At the r²SCAN level, ZnMo2O4 (Ima2, No. 46) shows a heat of formation of -1.79 eV/atom.
At the r²SCAN level, the (0001) surface of Mg7Ga (P-6m2) (remark: on the Mg3Ga side of (0001), next to Ga and Mg) shows an adsorption energy ΔE_ads of H2 dissociated into neighboring fragments, calculated with r2SCAN of -0.09 eV.
According to r2SCAN+rVV10, zinc-blende HgSe (F-43m) has a ρ of 8.00 g/cc, an energy above the convex hull of competing phases of 24 meV/atom, a cohesive energy (E_coh) of 1.95 eV/atom and an electronic DOS g(EF) of 0.01 per eV per atom. In the lab, it shows a density of 8.26 g/cm³ (298 K) and a cohesive energy of 344 kJ/mol (heats of formation).
According to HSE06, Pb2TeCl2 (P-3m1, No. 164) has a computed energy gap of 1.99 eV.
According to r²SCAN, Mn3Fe (Immm, No. 71) (remark: the magnetic order is undecided) has a maximum on-site magnetic moment of 3.30 μ_B, a volume magnetization μ0M of 0.00 T and a magnitude of the spin polarization at the Fermi level of 0.00 %.
At the r2SCAN, against HSE06's band edges level, interstitial Al in Mg2ZnO3 (P-3m1) shows a deepest defect level measured from the nearest band edge of 1.52 eV.
According to r2SCAN+rVV10, the (001) surface of Ru2Ir (Cmcm, No. 63) has a work function Φ of 5.35 eV.
According to r²SCAN, Sr4Sn11TaO16 (P1, No. 1) has an atomic volume of 18.3 Å³/atom.
According to r²SCAN, V5Se8 (C2/m) has an atomic volume of 20.3 Å³/atom.
According to r²SCAN, Ti5Ta (P-62m, No. 189) has an atomic volume of 17.5 Å³/atom.
According to r2SCAN+rVV10, RbDyMgSe3 (Cmcm, No. 63) has an atomic volume of 29.2 Å³/atom.
At the r²SCAN level, TiCr3Al2C2 (P3m1, No. 156) shows a shear modulus of 129 GPa and an E-modulus of 303 GPa.
According to G0W0@r2SCAN, Mg3Al14O24 (Cm, No. 8) has a computed fundamental band gap from G₀W₀ of 8.04 eV.
According to r²SCAN, Li3Ni4Ge2 (P-3m1, No. 164) has a shear modulus of 60 GPa and an E-modulus of 153 GPa.
At the GW (G0W0@r2SCAN) level, Al10Si2O19 (Pm) (start: r²SCAN) shows a computed energy gap of 7.56 eV.
According to HSE06, BaS3 (P-421m, No. 113) has a magnetization M of 0.00 μB per atom.
According to r²SCAN, a neutral Th vacancy in Th3Pd2Ge4 (C2/m) has a change in total supercell magnetisation on introducing a vacancy of 0.00 μ_B.
According to r²SCAN, Zr3TiAs4 (P3m1, No. 156) has a B0 of 126 GPa.
At the r²SCAN level, Hf4CoAg (P4/mmm, No. 123) (remark: the magnetic order is undecided) shows a maximum on-site magnetic moment of 1.42 μ_B, a volume magnetization μ0M of 0.00 T, a magnitude of the spin polarization at the Fermi level of 0.00 % and an energy of the lowest non-ferromagnetic order relative to the ferromagnetic state of -3 meV per magnetic atom.
At the r²SCAN level, BiAlO3 (Pcca) shows a magnetization M of 0.00 μB per atom.
At the r2SCAN+U level, ZrV3O9 (Cc, No. 9) shows a ρ of 2.92 g/cc and an energy above the convex hull of competing phases of 50 meV/atom.
According to r2SCAN+rVV10, K2Nb3F9 (C2/m, No. 12) has an atomic volume of 15.4 Å³/atom.
At the HSE06 level, HgCd4Te5 (R3m) shows a computed smallest valence-to-conduction band separation at the same k-point of 0.98 eV and a computed electronic band gap Eg with SOC included of 0.67 eV. Experimentally, HgCd4Te5 (alloy, F-43m) has a band gap of 1.05 eV (300 K, optical transmission).
At the r²SCAN level, Al4GeS4 (Pa-3, No. 205) shows an atomic volume of 21.3 Å³/atom.